First-principles data

crystal, space group, case, theory, remark, result, experimental value
In2Al2N3Sb, Pmm2, -, HSE06 hybrid DFT, -, electronic density of states near the Fermi level (within about 0.2 eV) 0.138 states/eV per atom, -
ScAlRu2, Fm-3m, -, DFT-LDA, -, electronic density of states near the Fermi level (within about 0.4 eV) 0.893 states/eV per atom; GH 78.47 GPa; E_VRH 207.7 GPa; maximum zone-centre phonon frequency ω_max of the modelled cell 313.8 cm⁻¹; mixing energy relative to ScRu and AlRu in the Pm-3m structure 26.31 meV per atom; Hill-averaged Poisson ratio 0.323, -
ordered Al0.5Ga0.5PO4, C2, -, GAM, -, "orientationally averaged electronic relative permittivity εr,∞ 2.314; direction-averaged n(0) 1.521", -
BeCdPo2, Pmn2_1, -, DFT (PBEsol), doubtful: the gap is so narrow that the bands may be inverted, conduction-band effective mass 0.03 m₀, -
AgCdAlS3, Cm, -, r2SCAN meta-GGA, -, enthalpy of formation -0.87 eV/atom, -
YCoAl2, Cmcm, keeping the YCoIn2 lattice, DFT (PBEsol), -, electronic density of states near the Fermi level (within about 0.2 eV) 0.677 states/eV per atom, -
ordered CdSe0.6Te0.4, Imm2, -1.6% biaxial strain parallel to (010), HSE06 hybrid DFT, -, minimum optical phonon frequency ω_min at the Γ point (imaginary modes negative) 32.31 cm⁻¹, -
KNaZnO2, C2/c, -, DFT (PBEsol), -, mean atomic volume 14.9 A^3/atom, KNaZnO2 (P21/c): volume 15.13 Å³/atom (diffraction)
LiMgP, R-3m, -, TASK, -, hole effective mass (harmonic mean over directions) 0.658 m₀, -
CsScS2, P6_3/mmc, at p = 6 GPa, r2SCAN+D3(BJ)-ATM, -, "minimum optical phonon frequency ω_min at the Γ point (imaginary modes negative) 59.54 cm⁻¹; orientationally averaged electronic relative permittivity εr,∞ 5.699; direction-averaged n(0) 2.387; birefringence (ne − no) -0.173", -
BiTeS, C2/m, -, DFT-LDA, -, enthalpy of formation -0.27 eV/atom, -
Ca3AlN, Pm-3m, keeping the Ca3GaN lattice, DFT-LDA, -, minimum optical phonon frequency ω_min at the Γ point (imaginary modes negative) 150.4 cm⁻¹, -
MgGeS2, R-3m, -, DFT (PBEsol), doubtful, static relative permittivity 83.0, -
CaAg2P, Cm, -, HISS, without LO-TO splitting, highest optical phonon frequency at Γ 335 cm⁻¹, -
Sr2SnO2SeS, Cm, -1% biaxial strain in the (100) plane, r2SCAN meta-GGA, -, "minimum optical phonon frequency ω_min at the Γ point (imaginary modes negative) 86.88 cm⁻¹; orientationally averaged electronic relative permittivity εr,∞ 4.965; direction-averaged n(0) 2.228", -
Mo3VSi4, Pmmm, -, PET-OMat-S (machine-learned potential), without LO-TO splitting, highest optical phonon frequency at Γ 396 cm⁻¹, -
WAlO4, P2_1/c, -, DFT (PBEsol), -, polycrystalline shear wave velocity 3.764 km s⁻¹; Debye temperature ΘD from the average sound velocity 578.4 K, -
MgZn5S4Te2, P3m1, -, PET-MAD-S 1.6 (machine-learned potential), -, "minimum optical phonon frequency ω_min at the Γ point (imaginary modes negative) 25.52 cm⁻¹; lattice thermal conductivity (κxx + κyy + κzz)/3 at 300 K 7.084 W/m·K; in-plane (⊥ c) lattice thermal conductivity at 300 K 8.332 W/m·K; κph ∥ c at 300 K 4.588 W/m·K; mean phonon thermal conductivity κph at 300 K, excluding phonon-isotope scattering 7.338 W/m·K", -
ordered In0.25Al0.75N, R3m, +2.4% biaxial strain parallel to (0001), CHGNet 0.3.0 (machine-learned potential), -, strain energy 11.67 meV per atom; direction-averaged in-plane stress σip (positive for tension) 6.556 GPa, -
Zr5Ir, Cmmm, keeping the Nb5Ir lattice, DFT (PBEsol), -, electronic density of states near the Fermi level (within about 0.2 eV) 1.124 states/eV per atom, -
TaWRe2P4, Fmm2, -, HSE06 hybrid DFT, -, enthalpy of formation -0.48 eV/atom, -
CO2, P42/mnm, -, PBEsol+D3(BJ), -, mean atomic volume 13.3 A^3/atom, "CO2 (Pa-3): volume 14.82 Å³/atom (150 K, diffraction)"
Cu2CaCl4, P-42m, -, GFN1-xTB (tight binding), -, mean atomic volume 24.3 A^3/atom, -
K2Li4BiAs, Pmm2, -, DFT (PBEsol), -, mean atomic volume 25.6 A^3/atom, -
Cs2K2OI2, I4/mmm, -, DD-RSH-CAM, -, calculated electronic band gap 4.43 eV, -
Ca4BiSe2I, I4/mmm, -, DFT-LDA, -, mean atomic volume 28.3 A^3/atom, -
CrB3, R-3m, -, DFT (PBEsol), without LO-TO splitting, highest optical phonon frequency at Γ 1006 cm⁻¹, -
Cs2AgBr, P4/mmm, -, MGGAC, -, hole effective mass (harmonic mean over directions) 0.353 m₀, -
Nb3Au, Pm-3n, -, vdW-DF3-opt2, -, calculated electronic band gap 0.00 eV, "band gap 0 eV (a metal, no gap)"
CaHOF, R3m, -0.8% biaxial strain parallel to (0001), HSE06 hybrid DFT, -, calculated lowest direct band-gap energy E_dir 6.822 eV; strain energy 0.703 meV per atom; direction-averaged in-plane stress σip (positive for tension) -1.039 GPa, -
ordered Cs0.5Rb0.5BrF, I4mm, at p = 1 GPa, DFT (PBEsol), without LO-TO splitting, highest optical phonon frequency at Γ 299 cm⁻¹, -
KIrS2, R-3m, -, MS-B86bl, -, enthalpy of formation -0.29 eV/atom, -